First-principles data

C20H16Br4FeS8Se8 in #2, -0.5% uniaxial strain along [010] / rVV10 / DOS near EF (about ±0.4 eV) 0.124 states/eV per atom / spin polarisation of the electronic states near the Fermi level -42.18 % / largest atomic spin magnetic moment 3.595 μ_B
Be1 Hg4 Se5 in #82, +1.6% biaxial strain in the (100) plane / r²SCAN / mean atomic volume 26.8 Å³ per atom
Cd1 Hg1 Se3 Zn1 in #156 / PBEsol / wavenumber of the lowest-lying optical phonon at the Brillouin zone centre (negative if imaginary) 23.69 cm⁻¹
In3 Mn2 Ni1 in #123 / MS-B86bl / calculated energy band gap 0.00 eV
Ge2N2O in Cmc21, +3.38% shear strain between [100] and [010] / DD-r2SCANH / calculated lowest direct bandgap 5.586 eV
Pd2 Pt1 Zn6 in #12, -1.5% biaxial strain in the (001) plane / HSE06 / calculated energy band gap 0.00 eV
MoMn3B4 in Pm / PBEsol+DMFT / maximum PM-phase persistent d-shell moment 1.595 μ_B / largest instantaneous d-shell moment m_inst 2.398 μ_B
Au2 Co1 Sn1 in #216 / HSE06 (remark: doubtful: it includes the strain energy of another functional's geometry) / formation energy from the elements 0.00 eV/atom
InBN2 in R3m / optB88-vdW / orientationally averaged effective hole mass (harmonic average) 0.323 m0
NaCa2Ga4 in Immm, -1.5% biaxial strain in the (100) plane / PBEsol / mean atomic volume 22.7 Å³ per atom
geikielite (MgTiO3) in #148, -3% uniaxial strain along [0001] / HSE06 / calculated lowest direct bandgap 5.385 eV / strain energy 7.773 meV per atom / σ_uniaxial (tensile > 0) -7.725 GPa; vs experiment: unstrained MgTiO3 (geikielite, R-3): band gap = 3.7 eV
Ge2 Mo1 Ti2 in #127 / r²SCAN / bulk modulus B0 169 GPa
Fe3Al in Fm-3m, +1% biaxial strain in the (111) plane / SCAN+rVV10 (remark: doubtful) / strain energy 2.425 meV per atom / mean in-plane normal stress in the tension-positive convention 2.919 GPa
cubic LaAlO3, -1% biaxial strain in the (001) plane / GW (G0W0@PBE) / calculated energy band gap 4.58 eV; vs experiment: unstrained LaAlO3 (perovskite): band gap = 5.6 eV (d-state bandgap)
Fe2 Si2 Th1 in #139, -3.6% uniaxial strain along [100], other dimensions held / PBEsol / DOS near EF (about ±0.2 eV) 0.633 states/eV per atom / strain energy 17.58 meV per atom / σ_uniaxial (tensile > 0) -10.46 GPa
Ba3Cu in Cmmm / MACE-MPA-0 (machine-learned potential) / formation energy from the elements 0.07 eV/atom
Cd3 Hg1 Se8 Zn4 in #160, at 6 GPa / PBEsol (remark: doubtful: the gap is so narrow that the bands may be inverted) / CBM effective mass 0.05 m0
Bi1 O6 Sr1 Ta1 in #149 / BLYP / calculated energy band gap 1.68 eV
Co1 Hf1 Ir1 Sc1 in #216, -1% biaxial strain in the (110) plane / PBEsol / orbital moment of the most magnetic element 0.041 μ_B / strain energy 2.736 meV per atom / mean in-plane normal stress in the tension-positive convention -2.757 GPa
Au1 Hf1 Mn1 Rh1 in #216 / r²SCAN / formation energy from the elements -0.56 eV/atom
N5 O1 Ta6 in #139 / SevenNet-0 (machine-learned potential) / C44 77.65 GPa / νH 0.340 / longitudinal sound velocity vl (polycrystalline) 5.578 km s⁻¹ / speed of sound (shear waves, polycrystal) 2.745 km s⁻¹ / Debye temperature from elastic wave velocities 392.6 K
Al1 Fe2 Pt3 in #65, spins alternating (100) planes / PBEsol / net spin moment 0.00 Bohr magnetons per atom
ordered Sn0.5Ge0.5Se in #166, +2% uniaxial strain along [11-20] / r²SCAN / strain energy 2.171 meV per atom / σ_uniaxial (tensile > 0) 1.472 GPa
Cs4 Ir1 S4 in #12, -1.5% uniaxial strain along [100] / revPBE0 (remark: not the ground state) / calculated energy band gap 1.69 eV
Al3 S1 Se2 in #71 / PBEsol / mean atomic volume 18.8 Å³ per atom
triclinic CuWO4, at 6 GPa / r²SCAN (remark: doubtful: the cell's symmetry or starting geometry may have kept it from a lower structure) / mean atomic volume 10.4 Å³ per atom; vs experiment: CuWO4 (P-1) at ambient pressure: volume = 11.10 Å³/atom (diffraction)
C2 Ge2 Si3 in #160 / PET-OMat-S (machine-learned potential) (remark: without LO-TO splitting) / highest Γ-point phonon frequency 748 cm⁻¹
C10H8Br2Cl2N2Pt in #2, at 4 GPa / r2SCANh / calculated lowest direct bandgap 2.674 eV
Al2 Lu1 Mg3 N3 O3 in #12 / HSE06 / calculated lowest direct bandgap 3.874 eV / orientationally averaged effective hole mass (harmonic average) 0.442 m0
Ni2AgSn in Ama2 / r2SCAN+rVV10 / DOS near EF (about ±0.2 eV) 0.610 states/eV per atom
Ga2 Mn3 Ni3 in #47 / r²SCAN (remark: not the ground state; doubtful) / formation energy from the elements -0.29 eV/atom
Ta4 V1 W1 in #99 / PET-OMat-S (machine-learned potential) / mean atomic volume 17.1 Å³ per atom